C18H16Cl4N2O2 (P-1): calculated and measured properties

Volume
- expt.: 11.04 Å³/atom (273 K, diffraction)
- calculated, r2SCAN+rVV10: 10.38 Å³/atom